DFT results

We ran HSE06 on rhombohedral AsCl<sub>6</sub>Na<sub>2</sub>Rb [R-3] and found that its formation enthalpy is -1.4 eV atom⁻¹. We ran r²SCAN on an arsenic atom occupying a tellurium lattice site (As<sub>Te</sub>) in hexagonal Nb<sub>2</sub>Se<sub>3</sub>Te [P-6m2] (sublattice concentration 1/6) (remark: doubtful: it includes the strain energy of another functional's geometry) and found that its ΔE<sub>sub</sub> is 0.5 eV. We ran vdW-DF3-opt1 on monoclinic CN<sub>4</sub>Si<sub>3</sub> [Pm] and found that its direction-averaged hole mass m<sub>h</sub> (harmonic mean) is 0.595 mₑ. We ran MS-PBEl on the (110) surface of cubic CoMn<sub>2</sub>V [Fm-3m] (film 6.0 angstroms in thickness) (remark: doubtful) and found that its magnetization M is 1.5 μB/atom. We ran PBEsol on the (110) surface of ThNiSi [I41md] (10.0 Å film) and found that its calculated energy band gap is 0.0 eV. When the (010) surface of Cu2CdGeSSe3 [Cm] (4.0 Å film) is calculated with HSE06, the average nearest-neighbor distance is 2.299 Å, the distance between the top and bottom atomic planes of the slab is 3.881 Å and the shortest nearest-neighbor distance is 2.217 Å. We ran r2SCAN+rVV10 on a fluorine atom occupying an oxygen lattice site (F<sub>O</sub>) in tetragonal Cl<sub>5</sub>Fr<sub>2</sub>OW [I4mm] (sublattice concentration 1/4) and found that its ΔE<sub>sub</sub> is 0.3 eV. When the (11-20) surface of rhombohedral NaSSeY [R3m] (film 8.0 angstroms in thickness) is calculated with HSE06, the valence band maximum below the vacuum level is 5.5 eV. When the (010) surface of orthorhombic Br<sub>2</sub>ClTl<sub>3</sub> [Immm] (film 13.0 angstroms in thickness) is calculated with r²SCAN, the valence band maximum below the vacuum level is 5.6 eV. When a (110)-oriented film of Al<sub>4</sub>Ni<sub>3</sub>Ru<sub>2</sub>Ti (~8 Å thick, outermost Al replaced by Pt) is calculated with PBEsol, the vacuum work function is 5.1 eV. We ran r²SCAN on the (001) surface of ZrFe4Si2 [P42/mnm] (5.5 Å film) and found that its vacuum work function is 4.5 eV. When monoclinic CdHgSeTe<sub>3</sub>Zn<sub>2</sub> [Pm] is calculated with GAM, the formation enthalpy is -0.3 eV atom⁻¹. We ran r²SCAN on monoclinic Pb<sub>6</sub>SSe<sub>4</sub>Te [Cm] and found that its average volume per atom is 30 Å³ per atom. When hexagonal CCuNb<sub>2</sub> [P6<sub>3</sub>/mmc] is calculated with r²SCAN, the cell parameter a is 3.130 Å and the c is 13.17 Å. Experiment gives it a = 3.153, c = 13.587 Å (powder, X-ray diffraction). We ran PBEsol on the (110) surface of cubic FeIr<sub>2</sub>Mg [Fm-3m] (film 4.3 angstroms in thickness) and found that its density of states within about 0.2 eV of the Fermi energy is 1.055 states/eV per atom, its spin polarisation in the vicinity of the Fermi level is 6.51 %, its maximum atom-resolved spin moment is 2.370 Bohr magnetons, its spin-orbit-induced magnetic anisotropy energy (positive for an easy axis) is 0.334 meV/atom, its MAE per unit area of the film (positive for easy axis) is 1.665 mJ/m² and its orbital moment of the most magnetic element is 0.107 Bohr magnetons. When a (010)-oriented film of CaPb<sub>2</sub>Te<sub>3</sub> (slab thickness of about 10 Å) is calculated with HSE06, the calculated energy band gap is 1.5 eV. When the (10-10) surface of trigonal Ga<sub>2</sub>MgNi<sub>2</sub>Y [P-3m1] (film 7.2 angstroms in thickness) is calculated with vdW-DF2, the density of states within about 0.2 eV of the Fermi energy is 0.581 states/eV per atom. When a neutral Ir vacancy (site 2 of 2) in TaWIr6 [P4/mmm] (32-atom cell, from the pure elements) is calculated with r²SCAN, the E<sub>f</sub> is 2.8 eV. We ran HSE06 on the (001) surface of BaIrGe [P213] (6.7 Å film) (remark: doubtful) and found that its calculated energy band gap is 0.2 eV. We ran r²SCAN on a titanium atom occupying a chromium lattice site (Ti<sub>Cr</sub>) in trigonal CdCl<sub>6</sub>CrRb [P312] (sublattice concentration 1/6) and found that its net spin magnetic moment per cell is 16 Bohr magnetons and its maximum atom-resolved spin moment is 2.829 Bohr magnetons. We ran r²SCAN on Ti3TaC2 [R-3m] and found that its density of states within about 0.4 eV of the Fermi energy is 0.657 states/eV per atom. When a neutral Nb-on-Ti antisite in TiTaNb2N4 [P4mm] (32-atom cell) is calculated with v2-sregTM, the density of states within about 0.4 eV of the Fermi energy is 0.431 states/eV per atom. We ran PET-OMAD-S (machine-learned potential) on the (100) surface of Zr2AlSi2 [Immm] (7.7 Å film) and found that its E<sub>surf</sub> is 1.8 J/m². When rhombohedral As<sub>2</sub>TiZr [R3m] is calculated with MS-B86bl, the density of states within about 0.2 eV of the Fermi energy is 0.274 states/eV per atom and the avg. Fermi velocity v<sub>F</sub> is 2.774 10⁵ m/s.